Crystal; Symmetry; System; measured; Functional; Remark; Result
Hf5TaC2; P3m1; -; -; DFT-HSE06; -; electronic density of states near the Fermi level (within about 0.4 eV) 0.548 states/eV per atom
rhombohedral intermetallic BaRuIn₃; #166; Pt_Ru, 1-in-7 replacement; -; SevenNet-l3i5 (machine-learned potential); -; substitution energy -1.05 eV
PtNi2Cu3; P-6m2; (11-20) surface, 3.9 Å film; -; DFT-r2SCAN; -; E_surf 1.96 J/m2
cubic Rb₂NbCl₆ (rubidium niobium chloride); #225; Sb_Nb, 1-in-4 replacement; -; DFT-r2SCAN; -; "a 10.17 Å; average distance from the dopant site to its 6 nearest neighbors 2.646 Å; volume change per atom 3.042 %"
tetragonal bismuth cuprate(100) surface; #139; 9.8 Å thick; Bi2CuO4 (P4/ncc): work function = 5.79 eV (film, UPS secondary-electron cutoff); HISS; -; work function φ 5.04 eV
orthorhombic CaMo₂O₄ (calcium molybdenum oxide); #74; Cr_Mo, 1-in-8 replacement; -; r2SCAN+rVV10; -; "calculated largest energy gap near the Fermi level 0.926 eV; calculated energy separation between the highest filled and lowest empty states 0.926 eV"
ZnSe; Cm; Cu substituting for Zn (site 3 of 6), 1 in 18; -; DFT-HSE06; doubtful; "total spin moment per cell 0.000 Bohr magnetons; maximum atom-resolved spin moment 0.000 Bohr magnetons"
hexagonal Nb₃V₂N₅ (niobium vanadium nitride); #187; v_Nb (q = 0) (site 1 of 2), 40-atom host supercell, chemical potentials taken from the elemental phases; -; DFT-r2SCAN; -; ΔE_f 3.83 eV
monoclinic Bi₂Cl₂MgMnS₄(010) surface; #12; 3.8 Å thick; -; DFT-HSE06; not the ground state; maximum atom-resolved spin moment 4.528 Bohr magnetons
NiAs-type BaO; P63/mmc; (11-20) surface, 15.0 Å film; -; HSEsol; doubtful: it includes the strain energy of another functional's geometry; E_surf 0.68 J/m2
monoclinic Ti₂B (titanium boride); #12; -; -; DFT-r2SCAN; -; mean Ti–neighbor distance (3 nearest neighbors) 2.348 Å
orthorhombic intermetallic CoNi; #59; V_Co (q = 0) (next to 4 Co and 8 Ni), 24-atom supercell; -; DFT-PBEsol; -; "electronic density of states near the Fermi level (within about 0.4 eV) 1.086 states/eV per atom; spin polarization P close to the Fermi level -63.95 %; total spin moment per cell 26.05 Bohr magnetons; maximum atom-resolved spin moment 1.722 Bohr magnetons"
Hf4Zn5GaAl6; Cm; close pair; -; DFT-r2SCAN; doubtful: the average over energy may be far from the value at the Fermi level itself, and can even change the other way; electronic density of states near the Fermi level (within about 0.4 eV) 0.257 states/eV per atom
Pt2NiAgCu8; P2/m; neutral Cu vacancy (site 3 of 5), 24-atom cell; -; DFT-r2SCAN; -; "average nearest-neighbor outward relaxation at the defect site -0.019 Å; largest host-atom relaxation distance 0.082 Å"
trigonal Cs₂ThCl₆ (cesium thorium chloride); #164; -; a = 7.59, c = 6.026 Å (K2GeF6 type); DFT-r2SCAN; -; "a 7.649 Å; c lattice constant 6.090 Å"
LaVNiP2; I-4m2; (100) surface, 7.6 Å film; -; r2SCAN+rVV10; -; maximum atom-resolved spin moment 2.033 Bohr magnetons
rhombohedral Zr₂ZnN (zirconium zinc nitride); #166; Ti_Zr, 1-in-14 replacement; -; rev-vdW-DF2; doubtful: it includes the strain energy of another functional's geometry; substitution energy 0.02 eV
tetragonal intermetallic Y₄Ni₃Bi₈; #115; V_Ni (q = 0) (site 3 of 3), 30-atom supercell; -; DFT-r2SCAN; -; electronic density of states near the Fermi level (within about 0.4 eV) 0.554 states/eV per atom
monoclinic Sc₆BiSe₃ (scandium bismuth selenide); #11; (010) facet, 7.7 Å thick; -; BEEF-vdW; -; work function φ 3.60 eV
hexagonal intermetallic IrNi₅(10-10) surface; #189; 3.8 Å thick; -; DFT-HSE06; -; magnetization M 1.01 μB/atom
monoclinic ordered GaTe₀.₅S₀.₅; #12; -; -; rVV10; doubtful: the gap is so narrow that the bands may be inverted; harmonic average of the effective mass of holes over crystal directions 0.126 m_e
rhombohedral nickel monotelluride(11-20) surface; #160; 5.2 Å thick; -; optB88-vdW; -; work function φ 4.58 eV
orthorhombic intermetallic Sc₆IrCo₅; #65; -; -; DFT-r2SCAN; -; magnetization M 0.11 μB/atom
hexagonal gadolinium indate; -; N_O (site 4 of 4), 1-in-18 replacement; -; DFT-PBEsol; doubtful; substitution energy 5.40 eV